Cs$_3$FeF$_5$ (space group #127); PBE+U; E$_f$ -2.79 eV atom⁻¹
HfTaW$_2$Si$_4$ (space group #47); r2SCAN; DOS near E$_F$ (about ±0.2 eV) 0.449 states/eV per atom
TaVO5 (space group P2/m); LDA (remark: doubtful: it includes the strain energy of another functional's geometry); E$_f$ -2.78 eV atom⁻¹
Sn$_3$S$_5$Se (space group #156), (0001) biaxial strain, ε = -2.25%; LDA; calculated band gap 0.52 eV
Zr$_4$HfO$_{10}$ (space group #71), under 6 GPa pressure; r2SCAN; first-shell Zr bond distance (max.) 2.189 Å; volumetric strain -2.181 %
In$_3$GaP$_2$As$_2$ (space group #8), (010) biaxial strain, ε = -0.8%; MACE-MPA-0 (machine-learned potential); volume 26.3 Å^3/atom
γ-TiCu (space group #129); vdW-DF-cx; volume 13.9 Å^3/atom [measured: volume 14.22 Å³/atom (diffraction)]
TaSbO$_5$ (space group #6); r2SCAN+rVV10; calculated band gap 1.54 eV